When Im-3m Mo(110) on R-3c LaAlO3(10-14) is calculated with r²SCAN+rVV10 with HSE06 band edges (remark: this method failed a lab check: a barrier's change between two metals on one substrate), the φBn is 1.23 eV and the φBp is 4.01 eV.

We ran HSE06 with spin–orbit coupling on InGaAs (In content 50%)/In0.8125Ga0.1875As0.1875P0.8125 (substrate: In0.375Ga0.625As(001)) and found that its barrier height for electrons going from In0.5Ga0.5As to In0.8125Ga0.1875As0.1875P0.8125 is 0.211 eV, its barrier height for holes going from In0.5Ga0.5As to In0.8125Ga0.1875As0.1875P0.8125 is 0.363 eV, its computed Eg(In0.5Ga0.5As) is 0.708 eV and its computed Eg(In0.8125Ga0.1875As0.1875P0.8125) is 1.28 eV.

We ran r²SCAN+rVV10 on a film of CrO2(100) on SrMg(100), fit 2 and found that its ideal work of separation is 4.61 J/m^2, its shortest distance across the interface is 1.88 angstrom and its work function difference (CrO2 minus SrMg) is 2.96 eV.

We ran DFT (r2SCAN) on tetragonal BaLaFe2O5 in No. 123 and found that its largest atomic magnetic moment is 3.57 μB, its μ_0M_s is 0.00 T and its E(lowest non-FM order) − E(FM) is -182 meV per magnetic atom.

We ran r²SCAN+rVV10 with HSE06 band edges on P6322 Ni3N(11-21) on P-1 In4Sn3O12(001) (remark: this method failed a lab check: a barrier's change between two metals on one substrate) and found that its φBn is -0.383 eV and its φBp is 3.16 eV.

Experimentally, C (Fd-3m) has a volume of 5.67 Å³/atom (323 K, diffraction). When C in Fd-3m is calculated with DFT (r2SCAN), the mean atomic volume is 6 Å^3/atom.

We ran DD-r²SCANH on NaSi2N3 in P31 and found that its computed bandgap is 6.7 eV.

We ran a dielectric-dependent hybrid with spin–orbit coupling on PbTiO3/SrSnO3 (substrate: Ba0.5Pb0.5TiO3(001)) (remark: this method failed a lab check: barrier for electrons) and found that its barrier height for electrons going from PbTiO3 to SrSnO3 is 0.246 eV.

When a RbI(100)/Ca3BN3(110) stack is calculated with r²SCAN+rVV10 with HSE06 band edges, the barrier height for holes going from RbI to Ca3BN3 is -3.28 eV and the barrier height for electrons going from Ca3BN3 to RbI is 0.0321 eV.

When Fm-3m Pt(110) on Cmcm Sr2Ta2O7(010) is calculated with r²SCAN+rVV10 with HSE06 band edges (remark: this method failed a lab check: a barrier's change between two metals on one substrate), the φBn is 0.505 eV and the φBp is 3.85 eV.

We ran HSE06 with spin–orbit coupling on In0.125Al0.3125Ga0.5625As/ZnSeTe (Te content 12.5%) (substrate: In0.125Ga0.875As(110)) (remark: this method failed a lab check: barrier for electrons) and found that its barrier height for electrons going from In0.125Al0.3125Ga0.5625As to ZnSe0.875Te0.125 is -0.0822 eV.

We ran DFT (r2SCAN) on a (0001) slab of hexagonal Ta3Re2CoSi2B in No. 189 and found that its surface energy is 2.5 J/m^2.